DFT results

sodium hydride [No. 225], -1.5% biaxial strain in the (001) plane by PET-OMAD-S (machine-learned potential) -> volume 13.4 Å³ per atom [lab value: unstrained NaH (Fm-3m): volume = 14.53 Å³/atom (diffraction)]
Lu2Ba3S6 [No. 139] by PET-OMAD-S (machine-learned potential) -> volume 28.2 Å³ per atom
Ni2PtMn [No. 25], -2% biaxial strain in the (001) plane by SevenNet-0 (machine-learned potential) -> volume 12.3 Å³ per atom
Pd3Nb4P8 [No. 115] by DFT (PBE) -> volume 15.4 Å³ per atom
MoZnBa2O6 [No. 225], -0.75% biaxial strain in the (001) plane by MACE-MPA-0 (machine-learned potential) -> volume 13.9 Å³ per atom
Hg3Ta [No. 221] by DFT (PBE) -> volume 20.4 Å³ per atom
copper [No. 225] by DFT-LDA -> volume 11.1 Å³ per atom [lab value: volume = 11.49 Å³/atom (180 K, diffraction)]
Mo2CrCsO8 [No. 164] by PBE+U -> volume 19.8 Å³ per atom
AlIn2N3 [No. 164], +1.2% uniaxial strain along [11-20] by DFT (PBEsol) -> volume 11.2 Å³ per atom
Pb3Ca [No. 221] by DFT-LDA -> volume 27.2 Å³ per atom [lab value: volume = 29.25 Å³/atom (diffraction)]
AlSc2N3 [No. 139], +3% uniaxial strain along [110] by optB86b-vdW -> volume 10.7 Å³ per atom
Ti3HfSi2Ge2 [No. 6], at 4.5 GPa by DFT (PBEsol) -> volume 15.2 Å³ per atom
YSc2Al2N5 [R3m] by DFT (PBEsol) -> volume 10.7 Å³ per atom
Ti3CoPd2Ge3 [Amm2] by PET-MAD-S 1.6 (machine-learned potential) -> volume 14.8 Å³ per atom
Nb4TaZrN6 [No. 12] by DFT (PBEsol) -> volume 10.7 Å³ per atom
CoP6Te2 [P-62m] by PET-OMat-S (machine-learned potential) (remark: doubtful: it relaxed to a cell whose proportions differ from the given one's by over 8%) -> volume 21.8 Å³ per atom
HgSnSeTe [Ima2] by PET-MAD-S 1.6 (machine-learned potential) -> volume 29.8 Å³ per atom
ScPb2BiO6 [Amm2] by SevenNet-0+D3(BJ) (machine-learned potential) -> volume 14.9 Å³ per atom
YSc4N5 [No. 139] by DFT (PBEsol) -> volume 11.9 Å³ per atom
ordered Ga0.5Al0.5Sb [No. 8], +2.4% uniaxial strain along [100] by PET-OMAD-S (machine-learned potential) -> volume 29.2 Å³ per atom
Pr2O3 [P-3m1] by MACE-MPA-0 (machine-learned potential) -> volume 16.1 Å³ per atom [lab value: Pr2O3 (P321): volume = 15.40 Å³/atom (diffraction)]
zinc(II) selenide [No. 194] by PBE+D3(BJ) -> volume 18.6 Å³ per atom [lab value: ZnSe (F-43m): volume = 22.76 Å³/atom (diffraction)]
HgCd6Te7 [No. 160], -1.5% uniaxial strain along [0001] by PET-OMat-S (machine-learned potential) -> volume 36.2 Å³ per atom
nevskite (bismuth monoselenide) [No. 164] by GFN1-xTB (tight binding) -> volume 26.7 Å³ per atom [lab value: BiSe (Fm-3m): volume = 26.87 Å³/atom (diffraction)]